We ran HSE06 on a Mn2ZrWO8(010) slab (Cmmm) (slab thickness = 3.5 Å) (remark: not the ground state) and found that its CBM depth below vacuum is 5.36 eV.

When Cs2PbF2Cl2 (I4/mmm) is calculated with MS-B86bl (remark: doubtful: it includes the strain energy of another functional's geometry), the formation energy from the elements is -2.04 eV/atom.

We ran PET-OMAD-S (machine-learned potential) on Rh2PdAl3 (P4/mmm) and found that its G_VRH is 69.22 GPa, its Young's modulus E in the Hill approximation is 183.7 GPa, its elastic constant C11 is 282.3 GPa, its elastic constant C12 is 108.3 GPa, its elastic constant C13 is 158.6 GPa and its elastic constant C33 is 189.1 GPa.

We ran r2SCAN+rVV10 on Ge substituting for P in Fe2P2O7 (C2/m) (1 in 6) (remark: doubtful: the reference from which the result counts may be unsound) and found that its substitution energy E_sub is 0.59 eV.

When a neutral O interstitial (O_i) in V4CrCo (P4/mmm) (supercell of 24 atoms) is calculated with PBEsol, the average DOS within approximately ±0.4 eV of the Fermi level is 0.978 states/eV per atom.

We ran HSE12s on a Ti2TaNi2Al5(100) slab (P4/mbm) (slab thickness = 17.2 Å) and found that its average DOS within approximately ±0.2 eV of the Fermi level is 0.396 states/eV per atom.

When a Co2NiAg(110) slab (P4mm) (slab thickness = 7.3 Å) is calculated with GAM (remark: doubtful: it includes the strain energy of another functional's geometry), the surface energy γ is 1.44 J/m^2.

We ran LDA on a PtAg(010) slab (Pmmn) (slab thickness = 7.1 Å) (remark: doubtful: it includes the strain energy of another functional's geometry) and found that its surface energy γ is 1.71 J/m^2.

When a Cs2LiFeCl6(110) slab (Fm-3m) (slab thickness = 10.6 Å) is calculated with r2SCAN (remark: not the ground state), the ionization energy is 6.70 eV.

We ran HSE06 on LaTa6Sn6 (P6/mmm) and found that its average DOS within approximately ±0.4 eV of the Fermi level is 0.259 states/eV per atom.

When TaMoN2 (P-6m2) is calculated with optB88-vdW (remark: doubtful: it includes the strain energy of another functional's geometry), the formation energy from the elements is -1.05 eV/atom.

We ran r2SCAN on Ge substituting for Al in YAlC (Cmcm) (1 in 12) (remark: doubtful) and found that its substitution energy E_sub is 0.68 eV.

We ran PBEsol on an AuSnBi(110) slab (F-43m) (slab thickness = 4.8 Å) and found that its average DOS within approximately ±0.2 eV of the Fermi level is 0.487 states/eV per atom.

When a neutral Zn antisite on the Cu site (Zn_Cu) in Ca3Cu2Zn2Sb4 (P-3m1) (supercell of 44 atoms) is calculated with HSE06, the average DOS within approximately ±0.4 eV of the Fermi level is 0.173 states/eV per atom.

When P at the Te position (P_Te) in MgCd2HgTe4 (I-4) (1-in-16 replacement) is calculated with HSE06 (remark: doubtful: a missing or small moment may come from starting with too little spin, or none), the computed gap between the highest occupied and lowest unoccupied levels is 0.000 eV.

When a nickel(II) metavanadate(001) slab (C2/c) (slab thickness = 5.3 Å) is calculated with mBEEF, the largest on-site spin moment is 1.673 μ_B.

When zinc orthogermanate (R-3) is calculated with HSE06, the computed Eg is 4.07 eV. Experiment gives it a band gap of 4.6 eV (willemite).

When a Mg5Bi(10-10) slab (P-62m) (slab thickness = 14.4 Å) is calculated with HSE06, the average DOS within approximately ±0.2 eV of the Fermi level is 0.410 states/eV per atom.

We ran AM05 on Zn3GaO4 (I-42m) and found that its average DOS within approximately ±0.4 eV of the Fermi level is 0.106 states/eV per atom.

We ran HSE06 on a Ni5Si(10-10) slab (P-62m) (slab thickness = 14.7 Å) (remark: doubtful: it includes the strain energy of another functional's geometry) and found that its surface energy γ is 2.34 J/m^2.

We ran HSE06+D3 on a sheet of Al2Se5 (C2/m) (4 layers) and found that its CBM depth below vacuum is 3.67 eV.

When a neutral Al-on-Ga antisite (6-fold site) in InGa2Al2N5 (I4mm) (50-atom cell, from the pure elements) is calculated with PBEsol, the E_form is -2.35 eV.

When Ga at the C position (Ga_C) in B6C (R-3m) (1-in-8 replacement) is calculated with r2SCAN, the average DOS within approximately ±0.4 eV of the Fermi level is 0.068 states/eV per atom.

We ran mBEEF on Au at the Ag position (Au_Ag) in Ru6CoAg (P4/mmm) (1-in-4 replacement) and found that its average DOS within approximately ±0.4 eV of the Fermi level is 1.159 states/eV per atom.

We ran HSE06 on an Ir4Ni(100) slab (I4/m) (slab thickness = 11.9 Å) and found that its average DOS within approximately ±0.2 eV of the Fermi level is 0.811 states/eV per atom.

We ran vdW-DF2 on AlB5P5As (Pm) and found that its computed widest gap in the density of states around EF is 0.270 eV and its computed gap between the highest occupied and lowest unoccupied levels is 0.270 eV.

When a MgCdZn2Te4(11-20) slab (R3m) (slab thickness = 8.8 Å) is calculated with LDA, the CBM depth below vacuum is 3.61 eV.

When the (010) surface of Sc2Ru3Al (Cmmm) (6.6 Å film) is calculated with vdW-DF3-opt2 (remark: doubtful), the average DOS within approximately ±0.2 eV of the Fermi level is 1.193 states/eV per atom.

When indium(II) sulfide (Pnnm) is calculated with HSE06, the a-axis length is 4.889 Å, the b is 10.56 Å and the cell parameter along the c axis is 3.957 Å. Measurements on it find a = 4.451, b = 10.65, c = 3.946 Å (orthorhombic, single crystal, 275 K, single-crystal X-ray diffraction, on the paper's own axes).

When Se at the Te position (Se_Te) (site 2 of 5) in ordered PtS0.75Te1.25 (P3m1) (1-in-20 replacement) is calculated with r2SCAN+D3(BJ), the substitution energy E_sub is -0.06 eV.

When a neutral Ge vacancy (site 3 of 3) in SnGe3SeTe3 (R3m) (32-atom cell) is calculated with r2SCAN, the avg. 1NN radial relaxation around the defect (+ outward, − inward) is 0.014 Å and the largest displacement of a host atom is 0.546 Å.

We ran vdW-DF-cx on an inverse Heusler Mn2CoGe(110) slab (F-43m) (slab thickness = 8.0 Å) (remark: doubtful) and found that its work function φ is 4.43 eV.